Task: estimate the HSE06 result for orthorhombic La5Y3O12 (space group I212121).
Answer: calculated least direct gap 4.88 eV and calculated band gap with spin-orbit coupling 4.67 eV

Task: estimate the HSE06 result for cubic cesium lead chloride.
Answer: calculated band gap 2.65 eV

Task: estimate the r2SCAN result for ScCr2C2 (space group Fddd).
Answer: volume 11.1 Å³ per atom

Task: estimate the r2SCAN+rVV10 shifted to the HSE06 gap result for tetragonal magnesium indium selenide (space group I-42m).
Answer: refractive index at 589 nm (across c) 2.75 and refractive index at 589 nm (along c) 2.74

Q: What does r2SCAN+rVV10 give for Rb2LiSrBr5 (space group Cmc21)?
A: The mean electron effective mass is 0.39 electron masses.

Q: What does r2SCAN give for tetragonal La2MnAgAs2O2 (space group P-4m2)?
A: The mean Bader charge (La) is 2.02 e, the mean Bader charge (Mn) is 0.89 e, the mean Bader charge (Ag) is -0.11 e, the mean Bader charge (As) is -1.06 e and the mean Bader charge (O) is -1.35 e.

Task: estimate the r2SCAN result for orthorhombic Zr2In3 (space group Fdd2).
Answer: absorption of a small sphere in water (400 to 700 nm) 13 μm²/μm³ and absorption of a small sphere in water (700 to 1350 nm) 4.8 μm²/μm³

Q: What does r2SCAN give for the 121Sb Mössbauer spectrum of monoclinic AcSbF8 (space group P21/m)?
A: The isomer shift against InSb (Sb) is 10.07 mm/s, the quadrupole coupling (Sb) is 2.60 mm/s, the field gradient Vzz (Sb) is -5.92 ×10²¹ V/m² and the field gradient's asymmetry (Sb) is 0.23.

Task: estimate the r2SCAN result for orthorhombic La5Co5Ga (space group Cmcm).
Answer: nearest neighbours (Co–Co) 2.37 Å, nearest neighbours (Co–Ga) 2.51 Å and nearest neighbours (La–Co) 2.74 Å

Q: What does r2SCAN shifted to the HSE06 gap give for monoclinic KNa3MoO5 (space group C2/m)?
A: The onset of direct absorption at 1 per μm is 4.52 eV, the calculated onset above band gap is 0.01 eV, the onset of direct absorption at 10 per μm is 4.79 eV, the direct absorption at 589 nm is 0.00 per μm and the efficiency of an ideal solar cell 0.5 μm thick by direct absorption is 0.0 %.

Q: What does r2SCAN give for monoclinic K3Yb(PO4)2 (space group C2/m)?
A: The net magnetic moment is 0.07 μB per atom.
Experimentally, K3Yb(PO4)2 (P21/m) has a saturation moment per atom of 0.1304 μB (powder, in a saturating field, 1.8 K, saturation of M(H) at 5-7 T).

Task: estimate the r2SCAN+U+rVV10 result for rhombohedral Mn3CrO8 (space group R-3m).
Answer: nearest neighbours (Mn–O) 1.90 Å and nearest neighbours (Cr–O) 1.91 Å

Q: What does r2SCAN give for monoclinic KCuP2O6 (space group C2/c)?
A: The mean Bader charge (K) is 0.89 e, the mean Bader charge (Cu) is 0.72 e, the mean Bader charge (P) is 3.85 e and the mean Bader charge (O) is -1.55 e.

Q: What does r2SCAN give for Ti2Zn3 (space group P4/m)?
A: The nearest neighbours (Ti–Zn) is 2.75 Å.

Task: estimate the r2SCAN result for the 119Sn Mössbauer spectrum of Nb2V4Sn3C3 (space group C2/c).
Answer: mean isomer shift against CaSnO3 or SnO2 1.98 mm/s

Q: What does r2SCAN+rVV10 give for C20H12N4NiS8 (space group P-1)?
A: The volume is 12.3 Å³ per atom.
Experimentally, it has a volume of 13.13 Å³/atom (293 K, diffraction).